DFT results

1. Ta [Im-3m]: optB88-vdW atomic volume 18 Å^3/atom [expt.: volume = 18.01 Å³/atom (diffraction)]
2. Pb2TiTaO6 [P4/mmm]: SevenNet-l3i5 (machine-learned potential) atomic volume 13 Å^3/atom
3. rock-salt lithium chloride [Fm-3m], biaxial ε∥ = -1%, (001) plane: PBE+D4 atomic volume 16 Å^3/atom [expt.: unstrained LiCl (Fm-3m): volume = 17.00 Å³/atom (diffraction)]
4. RuOS [Cmmm]: DFT-PBE atomic volume 14 Å^3/atom